tetragonal NiCu₂In (P4/mmm), Sn substitutional on In (Sn_In), sublattice concentration 1/8 by r2SCAN meta-GGA -> cell parameter a 3.702 Å, c 3.899 Å, mean dopant-site bond length (CN = 12) 2.659 Å, volume change per atom 0.096 %
hexagonal Hf₅Ge₃ (P6₃/mcm), Sb substitutional on Ge (Sb_Ge), sublattice concentration 1/12 by r2SCAN meta-GGA -> cell parameter a 7.991 Å, c 5.548 Å, mean dopant-site bond length (CN = 11) 2.980 Å, volume change per atom 1.234 %
Cs2IrF2Br4 (C2/m) by r2SCAN meta-GGA -> cell parameter a 12.82 Å, lattice parameter b 7.463 Å, c 7.512 Å
MgB4 (Pnma), Cl substituting for B (5-fold site), 1 in 32 by GGA-PBEsol -> cell parameter a 5.549 Å, lattice parameter b 4.395 Å, c 7.518 Å, mean dopant-site bond length (CN = 5) 2.258 Å, volume change per atom 3.736 %
cubic MgZn₃S₄ (P-43m), Bi substitutional on S (Bi_S), sublattice concentration 1/16 by r2SCAN meta-GGA -> cell parameter a 5.517 Å, mean dopant-site bond length (CN = 4) 2.676 Å, volume change per atom 3.272 %
rhombohedral Ti₅Pt₅Ge₃Si₂ (R3m), Au substitutional on Pt (Au_Pt) (site 2 of 5), 6.67% Au doping by r2SCAN meta-GGA -> cell parameter a 4.187 Å, c 51.35 Å, mean dopant-site bond length (CN = 8) 2.602 Å, volume change per atom 0.446 %
monoclinic Sr₂CoReO₆ (P2₁/c), Cl substitutional on O (Cl_O) (site 1 of 3), sublattice concentration 1/24 by r2SCAN meta-GGA (remark: not the ground state; doubtful) -> cell parameter a 5.578 Å, lattice parameter b 5.544 Å, c 9.909 Å, mean dopant-site bond length (CN = 2) 2.357 Å, volume change per atom 3.661 %
orthorhombic Ca₅MgZn₂ (Fmmm) by r2SCAN meta-GGA -> cell parameter a 11.57 Å, lattice parameter b 11.57 Å, c 15.06 Å
rhombohedral Sc₃GaO₆ (R-3), Cd substitutional on Sc (Cd_Sc), sublattice concentration 1/12 by r2SCAN meta-GGA -> cell parameter a 8.803 Å, c 10.27 Å, mean dopant-site bond length (CN = 6) 2.244 Å, volume change per atom 1.079 %
rhombohedral Hf₂V₃Pt (R-3m), Pd substitutional on Pt (Pd_Pt), sublattice concentration 1/4 by r2SCAN meta-GGA -> cell parameter a 5.080 Å, c 13.10 Å, mean dopant-site bond length (CN = 12) 2.810 Å, volume change per atom 0.029 %
tetragonal LaCrFeP₂ (I-4m2) by GGA-PBEsol -> cell parameter a 3.770 Å, c 11.28 Å
orthorhombic Cs₂Mn₃Te₄ (Ibam) by r2SCAN meta-GGA (remark: not the ground state) -> cell parameter a 6.634 Å, lattice parameter b 13.01 Å, c 15.57 Å [expt.: a = 6.454, b = 12.752, c = 15.387 Å (108 K, diffraction, on the paper's own axes)]
kesterite Cu₂ZnGeTe₄, Na substitutional on Cu (Na_Cu) (site 2 of 2), sublattice concentration 1/8 by r2SCAN meta-GGA -> cell parameter a 6.111 Å, c 11.98 Å, mean dopant-site bond length (CN = 4) 2.869 Å, volume change per atom 2.801 %
triclinic Ta₂V₂C₃ (P-1), Zr substitutional on Ta (Zr_Ta), sublattice concentration 1/10 by r2SCAN meta-GGA -> cell parameter a 3.074 Å, lattice parameter b 5.210 Å, c 5.410 Å, mean dopant-site bond length (CN = 5) 2.270 Å, volume change per atom 0.904 %
CuBC4N4 (P-43m), Mn substituting for Cu, 1 in 4 by r2SCAN meta-GGA -> cell parameter a 5.405 Å, mean dopant-site bond length (CN = 4) 1.987 Å, volume change per atom 1.119 %
FeCo5Pt6 (P4/mmm), Mn substituting for Co (site 2 of 3), 20% Mn by GGA-PBEsol -> cell parameter a 2.680 Å, c 22.11 Å, mean dopant-site bond length (CN = 12) 2.691 Å, volume change per atom 1.640 %